First-principles data

monoclinic NiPS4 in C2/m, no. 12 was studied in rVV10, where its volume equals 19.5 Å³ per atom.

triclinic ordered AlP0.5As0.5 in P1, no. 1 was studied in DFT (r2SCAN), where its volume equals 21.6 Å³ per atom.

Within DFT-PBE, monoclinic GaIn5PSb5 in Cm, no. 8 is found to have a volume of 33.6 Å³ per atom.

rhombohedral InSe in R3m, no. 160 was studied in PBE+D3(BJ), where its volume equals 29.0 Å³ per atom.

InGaSb2 in P3m1 was studied in PET-OMAD-S (machine-learned potential), where its volume equals 31.5 Å³ per atom.

hcp Sr in P63/mmc was studied in DFT-PBEsol, where its volume equals 52.3 Å³ per atom. Experimentally, Sr (Fm-3m) has a volume of 56.32 Å³/atom (diffraction).

Within DFT-PBE, Ge is found to have a volume of 24.0 Å³ per atom. Experiment gives it a volume of 22.64 Å³/atom (298 K, diffraction).

Within EAM (force field), trigonal Ag4CoCu8Ni3 in P3m1, no. 156 is found to have a volume of 13.3 Å³ per atom.